First-principles data

[r2SCAN meta-GGA] ordered WGe0.75Si1.25 (space group Cm), +3.6% biaxial strain in the (010) plane: density of states within about 0.4 eV of the Fermi level = 0.176 states/eV per atom, energy relative to the unstrained cell = 54.58 meV/atom, mean in-plane stress, positive in tension = 15.94 GPa
[r2SCAN meta-GGA] Co4Pt3 (space group I4/mmm) (remark: doubtful: the cell is unstable against strain in DFT): elastic constant C11 = 393.7 GPa, elastic constant C12 = 103.0 GPa, elastic constant C13 = 238.2 GPa, elastic constant C33 = 194.3 GPa, elastic constant C44 = 127.5 GPa
[HSE06 hybrid DFT] ordered Sc0.2In0.6Al0.2N (space group Imm2), +1% biaxial strain in the (001) plane: calculated smallest direct gap = 1.609 eV, energy relative to the unstrained cell = 1.291 meV/atom, mean in-plane stress, positive in tension = 1.437 GPa
[r2SCAN meta-GGA] ScAl2B6 (space group P6/mmm): formation energy = -0.3 eV/atom
[r2SCAN-L] SnAsS3 (space group R-3) (remark: doubtful: it includes the strain energy of another functional's geometry): formation energy = -0.2 eV/atom
[HSE06 hybrid DFT] Mg6SnO8 (space group Fm-3m), +1.5% biaxial strain in the (001) plane: calculated smallest direct gap = 5.398 eV, energy relative to the unstrained cell = 3.458 meV/atom, mean in-plane stress, positive in tension = 3.580 GPa
[optB88-vdW] HfS2 (space group P-3m1), on the lattice of HfSe2: hole mass (harmonic mean over directions) = 1.008 m_e
[GW (G0W0@PBE)] ordered Sc2Si1.5Ge0.5O7 (space group R-3m): calculated band gap = 6.0 eV
[DFT (PBEsol)] 1T''-NbTe2, +1.5% biaxial strain in the (010) plane: volume = 26 Å³/atom [experiment: unstrained NbTe2 (C2/m): volume 26.20 Å³/atom (diffraction)]
[rVV10] C38H22 (space group P21/c), at 2 GPa: lowest optical phonon at the zone centre (negative if imaginary) = 38.56 cm⁻¹
[PET-OMat-S (machine-learned potential)] La2NiZnO6 (space group C2/m) (remark: without LO-TO splitting): highest zone-center phonon = 568 cm-1
[HSE06 hybrid DFT] Sr2ZrPd3Sb4 (space group P-4m2): volume = 24 Å³/atom
[DFT (PBEsol)] Ti2Rh4Ni2B (space group I4/mmm): formation energy = -0.7 eV/atom
[HSE06+D3(BJ)] ordered TaMoS3.5Te0.5 (space group P3m1) (remark: doubtful: it includes the strain energy of another functional's geometry): formation energy = -1.0 eV/atom
[r2SCAN meta-GGA] ScIrCo2 (space group P4/mmm) (remark: doubtful: a missing or small moment may come from starting with too little spin, or none): volume = 13 Å³/atom
[EAM (force field)] Ni5Ag3 (space group Fmmm), -1.2% uniaxial strain along [100]: volume = 14 Å³/atom